DFT results

Q: What does HSE give for MgCd2ZnO4 (R3m)?
A: The calculated smallest direct gap is 1.739 eV.

Q: What does DFT-LDA give for K3Cl2I (P-6m2) (under 2 GPa)?
A: The hole mass (harmonic mean over directions) is 0.844 m_e.

Task: estimate the GGA-PBE result for Sr2RuSnO6 (I4/m) (-1.2% uniaxial strain along [100]) (remark: not the ground state).
Answer: lattice constant c 8.220 Å, density 6.208 g/cm³, mean distance to the nearest neighbour 2.130 Å, shortest distance from O to its first shell of neighbours 1.993 Å, longest distance from O to its first shell of neighbours 2.117 Å and mean transverse strain 0.352 %

Task: estimate the GGA-PBE result for MgSiN2 (P-6m2).
Answer: density of states within about 0.2 eV of the Fermi level 0.647 states/eV per atom and mean Fermi velocity 2.152 10⁵ m/s

Task: estimate the HSE06@PBE result for W4S5Se3 (P3m1).
Answer: calculated smallest direct gap 1.478 eV

Task: estimate the GGA-PBEsol result for CaSbBr (Fdd2).
Answer: density of states within about 0.2 eV of the Fermi level 0.347 states/eV per atom

Q: What does PET-OMAD-S (machine-learned potential) give for LuNi2 Laves phase?
A: The volume is 14 Å³ per atom.
Measurements on it find a volume of 14.81 Å³/atom (diffraction).

Task: estimate the GGA-PBE result for MnRhCd2 (Fm-3m).
Answer: lattice constant a 6.502 Å, density 9.245 g/cm³, mean distance to the nearest neighbour 2.816 Å, shortest distance from Cd to its first shell of neighbours 2.816 Å and longest distance from Cd to its first shell of neighbours 2.816 Å

Q: What does r²SCAN give for Cu2S (P43212) (-0.5% uniaxial strain parallel to [110])?
A: The volume is 15 Å³ per atom.
As measured, unstrained Cu2S (P43212) has a volume of 15.02 Å³/atom (diffraction).

Task: estimate the PET-OMat-S (machine-learned potential) result for Cd2ZnS2Se (Imm2) (+2% uniaxial strain parallel to [100]).
Answer: energy relative to the unstrained cell 1.738 meV/atom and uniaxial stress, positive in tension 1.091 GPa

Q: What does revPBE give for BaAl2HfO6 (R32) (at 4 GPa)?
A: The calculated band gap is 3.2 eV.

Q: What does GGA-PBEsol give for AuGaS2 (P3m1) (lattice fixed to that of AuInS2)?
A: The mean distance to the nearest neighbour is 2.399 Å and the mean distance from the Ga site to its 4 nearest neighbours is 2.469 Å.

Q: What does r²SCAN give for Li4NiTeO6 (C2)?
A: The largest spin moment on one atom is 1.660 μB.

Q: What does GGA-PBE give for Ru2PtNi (P2/m) (under 6 GPa)?
A: The density of states within about 0.2 eV of the Fermi level is 1.502 states/eV per atom and the mean Fermi velocity is 3.077 10⁵ m/s.

Task: estimate the GGA-PBE result for TiSi2O6 (C2) (+1.5% biaxial strain in the (001) plane, other dimensions held).
Answer: hole mass (harmonic mean over directions) 2.829 m_e, energy relative to the unstrained cell 1.109 meV/atom and mean in-plane stress, positive in tension 1.118 GPa

Task: estimate the GGA-PBEsol result for TaMoC2 (P4/mmm).
Answer: elastic Debye temperature 641.4 K

Task: estimate the DFT-LDA result for SnCd3Se2Te2 (P4mm).
Answer: density of states within about 0.2 eV of the Fermi level 0.284 states/eV per atom

Task: estimate the GGA-PBE result for SnC6 (P6/mmm).
Answer: energy of formation 0.1 eV per atom

Task: estimate the WC result for a two-dimensional structure of ZnCl2.
Answer: mean electron mass 0.63 electron masses

Q: What does GGA-PBE give for ordered Ta0.5Nb0.5O2 (Cmmm) (under 10 GPa)?
A: The volume is 12 Å³ per atom.

Q: What does PBE+D3 give for AlB2N2P (Cm) (biaxially strained by +1% in the (001) plane, cell otherwise fixed)?
A: The calculated smallest direct gap is 1.244 eV.

Task: estimate the MACE-MPA-0 (machine-learned potential) result for InGa2AlO6 (Cm).
Answer: lowest optical phonon at the zone centre (negative if imaginary) 86.68 cm⁻¹

Task: estimate the GGA-PBEsol result for Mg14CuCoO16 (P4/mmm) ((001) biaxial strain, ε = -3%).
Answer: strain normal to the (001) plane 2.198 %

Task: estimate the GGA-PBE result for ordered Ge0.5Si2Sn0.5C2 (Imm2) ((001) biaxial strain, ε = +2%).
Answer: longest distance from C to its first shell of neighbours 1.968 Å and strain normal to the (001) plane -1.269 %